Simulation summary

Stillinger-Weber (force field) predicts that ZnCd₄S₂Se₃ (No. 160) (+1% biaxial strain in the (0001) plane) (remark: without LO-TO splitting) has a top zone-centre optical mode of 399 cm-1. r2SCAN meta-GGA predicts that Ca₂Pd₃In (No. 166) (remark: without LO-TO splitting) has a top zone-centre optical mode of 236 cm-1. PET-OMat-S (machine-learned potential) gives Ta₂CrFe (No. 225) (+3% biaxial strain in the (001) plane) (remark: without LO-TO splitting) a top zone-centre optical mode of 280 cm-1. GGA-PBEsol gives RuCu₄ (No. 139) (remark: without LO-TO splitting) a top zone-centre optical mode of 250 cm-1. PET-OMat-S (machine-learned potential) gives Al₂LaZn₃ (No. 191) (remark: without LO-TO splitting) a top zone-centre optical mode of 302 cm-1. GGA-PBEsol gives RbKBr2 (Fm-3m) (remark: without LO-TO splitting) a top zone-centre optical mode of 88 cm-1. PET-OMAD-S (machine-learned potential) gives In₄AlP₄As (No. 44) (+1.5% biaxial strain in the (010) plane) (remark: without LO-TO splitting) a top zone-centre optical mode of 380 cm-1. EAM (force field) predicts that FePtNi10 (C2/m) (-1.6% uniaxial strain along [010]) (remark: without LO-TO splitting) has a top zone-centre optical mode of 318 cm-1. HISS gives YRh₂NiB (No. 123) (remark: without LO-TO splitting) a top zone-centre optical mode of 506 cm-1. N12 gives SiO₂ (No. 182) (remark: without LO-TO splitting) a top zone-centre optical mode of 1257 cm-1. Experiment gives SiO2 (P42/mnm) a highest zone-centre phonon of 966.2 cm⁻¹ (Raman). MACE-MPA-0 (machine-learned potential) predicts that Mg₂BeTe₃ (No. 9) (remark: without LO-TO splitting) has a top zone-centre optical mode of 455 cm-1. MACE-MPA-0 (machine-learned potential) gives Cs₂TlInBr₄ (No. 10) (remark: without LO-TO splitting) a top zone-centre optical mode of 81 cm-1. vdW-DF predicts that Au₂HgPbTe₄ (No. 121) (remark: without LO-TO splitting) has a top zone-centre optical mode of 138 cm-1. GGA-PBEsol gives KLaCs₂I₆ (No. 146) (on the lattice of KLaTl2I6) (remark: without LO-TO splitting) a top zone-centre optical mode of 161 cm-1. DFT-LDA gives hcp Au (No. 194) (+1% uniaxial strain along [11-20], other dimensions held) (remark: without LO-TO splitting) a top zone-centre optical mode of 158 cm-1. r2SCAN meta-GGA gives Na₂InGaS₄ (No. 121) (remark: without LO-TO splitting) a top zone-centre optical mode of 343 cm-1. HISS predicts that WPt3 (Pm-3m) (remark: without LO-TO splitting) has a top zone-centre optical mode of 173 cm-1. r2SCAN meta-GGA gives LaCu₂Al₃ (No. 191) (remark: without LO-TO splitting) a top zone-centre optical mode of 412 cm-1. r2SCAN meta-GGA predicts that LaTiPt₂Zn (No. 119) (remark: without LO-TO splitting) has a top zone-centre optical mode of 225 cm-1. GGA-PBEsol predicts that NbAlW10 (P-1) (remark: without LO-TO splitting) has a top zone-centre optical mode of 318 cm-1. GAM predicts that MgPb₃O₄ (No. 215) (remark: without LO-TO splitting) has a top zone-centre optical mode of 418 cm-1. GGA-PBEsol predicts that In₅As₄Sb (No. 119) (remark: without LO-TO splitting) has a top zone-centre optical mode of 217 cm-1. GGA-PBEsol gives alpha-SnS (-2.25% uniaxial strain along [010], other dimensions held) (remark: without LO-TO splitting) a top zone-centre optical mode of 273 cm-1. r2SCAN meta-GGA predicts that Mg5SeTe4 (I-4m2) (-1% biaxial strain in the (001) plane) (remark: without LO-TO splitting) has a top zone-centre optical mode of 300 cm-1.